Crystal, Symmetry, Case, Method, Remark, Result, observed
TiRuBi2O6, R-3m, at 4.5 gigapascals, HSEsol, -, calculated smallest direct gap 0.644 eV, -
wurtzstannite SnZnCu2S4, -, at 12 gigapascals, M08-HX, -, calculated smallest direct gap 4.596 eV; median energy of the optical transitions 10.03 eV, -
MoO3-II, -, "+3% shear, axes [100] and [010]", vdW-DF-C09, -, calculated smallest direct gap 2.436 eV, "MoO3 (orthorhombic alpha-MoO3, Pnma): smallest direct gap 3.2 eV (nanostructure, diffuse reflectance spectroscopy)"
SbGaF6, R-3, -, GW (G0W0@r2SCAN), -, calculated smallest direct gap 6.747 eV, -
Cu4PdU, F-43m, -, TASK, -, calculated smallest direct gap 0.351 eV, -
InCs2Br4Cl, I4mm, -, HSE06, -, calculated smallest direct gap 3.929 eV, -
β-KrF2, -, at 1 gigapascals, HSE06+D3, -, calculated smallest direct gap 5.389 eV; hole mass (harmonic mean over directions) 2.043 m_e, -
Al4GaInSe6, Cm, "+3.38% shear, axes [010] and [001]", rev-vdW-DF2, -, calculated smallest direct gap 1.452 eV, -
C8H10N2, P2_1/c, -, r2SCAN+rVV10, -, calculated smallest direct gap 6.385 eV, -
V2SnO6, C2/c, on the lattice of Ta2SnO6, HSE06, -, calculated smallest direct gap 1.754 eV, -
KLiInAs, R3m, -, mBEEF, -, calculated smallest direct gap 1.109 eV, -
GaAgS2, R-3m, -, SCAN0, -, calculated smallest direct gap 3.383 eV, "GaAgS2 (chalcopyrite, I-42d): band gap 2.64 eV (298 K, direct)"
Ga2AlN3, Cmc2_1, -, PBEsol, -, calculated smallest direct gap 2.663 eV, "Ga2AlN3 (alloy, P63mc): band gap 4.09 eV (film, photoluminescence peak)"
CsNa2P, R-3m, -, HSEsol, -, calculated smallest direct gap 0.834 eV; hole mass (harmonic mean over directions) 0.412 m_e, -
RuN3O3Cl, P6_3mc, -, rVV10, -, calculated smallest direct gap 1.144 eV, -
Xe, P6_3/mmc, "-3.6% biaxial strain in (0001), no Poisson relaxation", HSE06+D3, -, "calculated smallest direct gap 7.359 eV; energy relative to the unstrained cell 3.206 meV/atom; mean in-plane stress, positive in tension -0.199 GPa", "unstrained Xe (solid, Fm-3m): band gap 9.32 eV (4.2 K, exciton absorption series limit)"
LiLa2O3H, Immm, +4.5% shear strain between [100] and [010], MS-PBEl, -, calculated smallest direct gap 3.072 eV, -
SbAlF6, R-3, -, HSE06, -, calculated smallest direct gap 6.054 eV, -
SnPbS2, Amm2, (001)-plane biaxial strain: -1%, HISS, "doubtful: the k-points may have missed a band edge, or a crossing of bands", calculated smallest direct gap 1.858 eV, -
C8H18N2Te4, C2/m, at 1 gigapascals, DD-RSH-CAM, -, calculated smallest direct gap 1.741 eV, -
SnSi4O9, C2, at 4.5 gigapascals, PBEsol, -, calculated smallest direct gap 3.371 eV, -
Cs6RbKAu4P4, Cm, -, HSE06, -, calculated smallest direct gap 1.377 eV; hole mass (harmonic mean over directions) 1.115 m_e, -
AgC4N3, Ima2, (010)-plane biaxial strain: +0.8%, LC-ωPBE, -, calculated smallest direct gap 10.13 eV, -
C8H6O4S2W, P-1, at 3 GPa, SOGGA, -, calculated smallest direct gap 1.639 eV, -
C7H6N4S3, P-1, -, HSE12s, -, calculated smallest direct gap 2.799 eV, -
CrBaO4, I4_1/a, -1% [100] uniaxial strain, r2SCAN, -, calculated smallest direct gap 2.764 eV, unstrained CrBaO4 (Pnma): band gap 2.63 eV
YbCl2, Pnnm, -, HSE06, 4f levels left out, calculated smallest direct gap 6.922 eV; shear modulus (Hill average) 13.80 GPa; Young's modulus (Hill average) 34.75 GPa; Poisson's ratio (Hill average) 0.259; longitudinal speed of sound in a polycrystal 2.945 km/s; transverse speed of sound in a polycrystal 1.678 km/s, -
Pb3ZnSe3Te, Pm, -, GW (G0W0@PBEsol), -, calculated smallest direct gap 1.648 eV, -
C10H6Tl2F4N4, C2/m, -, HSE06+D3, -, calculated smallest direct gap 2.995 eV, -
Si5Ge6C, P3m1, -1.5% [0001] uniaxial strain, SOGGA11-X, doubtful, calculated smallest direct gap 0.909 eV, -
FrKNaSb, P-3m1, on the lattice of FrRbNaSb, TASK, -, calculated smallest direct gap 1.908 eV, -
GaIn4B2P7, Imm2, (010)-plane biaxial strain: +1%, r2SCAN, -, calculated smallest direct gap 0.522 eV, -